Computed values

formula  symmetry  case  method  remark  result  measured
TiV  No. 221  -  MACE-MPA-0 (machine-learned potential)  not the ground state  shear modulus (Hill average) 15.37 GPa; Young's modulus (Hill average) 43.69 GPa; Poisson's ratio (Hill average) 0.422; longitudinal speed of sound in a polycrystal 4.493 km/s; transverse speed of sound in a polycrystal 1.653 km/s; elastic Debye temperature 228.7 K  TiV (alloy, Im-3m): Debye temperature = 262 K (calorimetric, low-temperature specific heat)
CdIr2Sn2  P-3m1  +1% biaxial strain in the (0001) plane  r²SCAN  -  density of states within about 0.2 eV of the Fermi level 0.401 states/eV per atom; energy relative to the unstrained cell 2.470 meV/atom; mean in-plane stress, positive in tension 1.981 GPa  -
Zn3CdHg2Se4Te2  Cm  -  r²SCAN+rVV10  -  energy of formation -0.49 eV/atom  -
Ga$_6$AlN$_7$  No. 160  -  GGA-PBEsol  -  volume 11.2 Å³/atom  -
SbBP2  P3m1  -  GGA-PBEsol  without LO-TO splitting  top optical phonon 690 cm-1  -
SrSn$_2$Ge$_2$  No. 164  -  HSE  -  volume 28.1 Å³/atom  -
Sr$_2$H$_4$Se$_3$S  No. 8  -  rVV10  -  volume 23.8 Å³/atom  -
RbCd2BO3Cl2  R32  -  r²SCAN  -  energy of formation -1.87 eV/atom  -